AlCuMg2Se4 in I-42m by DD-r²SCANH → theoretical smallest direct gap 3.088 eV
SnZnCl6 in P312 by N12-SX → theoretical smallest direct gap 2.600 eV
Pb3SnRb4Br12 in I4/m, on the lattice of Cs4SnPb3Br12 by HSE → theoretical smallest direct gap 2.311 eV
CaAu2GeS2Se2 in P21212 by HSE → theoretical smallest direct gap 2.046 eV
AlCuSSe in I212121 by HSEsol → theoretical smallest direct gap 2.568 eV
LiAgAl2Sn2Se8 in Imm2, +1.5% uniaxial strain along [001] by PBEsol+D3(BJ) → theoretical smallest direct gap 0.197 eV
Hg2Cs2Br2I3Cl in Pm by evGW0@r²SCAN → theoretical smallest direct gap 4.302 eV
TiO2-II in Pbcn by HSE03 → theoretical smallest direct gap 3.927 eV; vs measured: TiO2 (anatase, I41/amd): smallest direct gap 3.98 eV (experiment quoted from earlier work)
Cd2Ag4SiGeS8 in Pm, +2% biaxial strain in the (001) plane, other dimensions held by GGA-PBEsol → theoretical smallest direct gap 0.699 eV
GaInPAs in Pmm2, -0.8% biaxial strain in the (001) plane by M08-SO → theoretical smallest direct gap 2.748 eV
Cs6H2ClF3 in Cm by DD-r²SCANH+SOC → theoretical smallest direct gap 6.163 eV
Cs2Rb2HgSb2 in R-3m, +2% biaxial strain in the (0001) plane by HSE → theoretical smallest direct gap 1.373 eV, hole mass (harmonic mean over directions) 1.263 m_e, energy relative to the unstrained cell 2.541 meV/atom, mean in-plane stress, positive in tension 0.398 GPa
Al2Ga3In2P7 in R3m, +1.5% uniaxial strain along [1-100] by GGA-PBEsol → theoretical smallest direct gap 0.950 eV
SbAs3Se6 in P21/m by HSE06+D3(BJ) → theoretical smallest direct gap 1.121 eV
NaKPo in P4/nmm by GGA-PBEsol → theoretical smallest direct gap 1.216 eV
C10H8I2N2Pt in C2/c by r²SCAN+rVV10 → theoretical smallest direct gap 1.804 eV
Ga3CuAs2Se2 in P-4m2 by r²SCAN0 → theoretical smallest direct gap 1.947 eV
Mg6GeO8 in Fm-3m, +1.6% biaxial strain in the (001) plane, other dimensions held by r²SCAN → theoretical smallest direct gap 4.924 eV
K2NiF4-type Ca2GeO4 in I4/mmm, +1.5% biaxial strain in the (001) plane by revTPSS → theoretical smallest direct gap 3.685 eV
ordered Mg0.4Hg0.6Te in I-4m2 by AM05 → theoretical smallest direct gap 0.301 eV
CO2 in R-3c by HSE06+D3(BJ) → theoretical smallest direct gap 8.565 eV
Cd2SrP2 in P-3m1 by LDA → theoretical smallest direct gap 0.664 eV; vs measured: band gap 1.29 eV (a direct gap, at 298 K, by photoluminescence, on a powder)
α-As2Te3 in C2/m by r²SCAN+D3(BJ) → theoretical smallest direct gap 0.632 eV; vs measured: band gap 1.0 eV (298 K)
RbBrCl2 in R-3m, +2% biaxial strain in the (0001) plane, other dimensions held by RS-DDH → theoretical smallest direct gap 5.397 eV
SnPbMg2Se2Te2 in P3m1, -3% biaxial strain in the (0001) plane, other dimensions held by HSE → theoretical smallest direct gap 2.157 eV, median energy of the optical transitions 4.609 eV, energy relative to the unstrained cell 15.02 meV/atom, mean in-plane stress, positive in tension -2.657 GPa
N in Immm by vdW-DF-cx → theoretical smallest direct gap 6.952 eV; vs measured: N2 (Pa-3): optical gap 8.5 eV (film, 6 K, VUV absorption)
CaRb2F2I2 in I4/mmm by OFR2 → theoretical smallest direct gap 4.415 eV
C6H2Ga2Cl2O4 in P-1, -0.8% uniaxial strain along [100] by LDA → theoretical smallest direct gap 1.679 eV
LuTiNO2 in Imma by GGA-PBEsol → theoretical smallest direct gap 0.299 eV
cyclohexaselenium (Se) by DD-r²SCANH → theoretical smallest direct gap 2.553 eV; vs measured: Se (P3221): smallest direct gap 1.95 eV (at an unstated temperature)
Ca3V2O8 in C2/m, -2.25% uniaxial strain along [010] by DD-r²SCANH → theoretical smallest direct gap 6.301 eV; vs measured: unstrained Ca3V2O8 (R3c): band gap 3.55 eV (powder, UV-vis diffuse reflectance)
C7H5N3O6 in P-1 by M06-2X → theoretical smallest direct gap 6.751 eV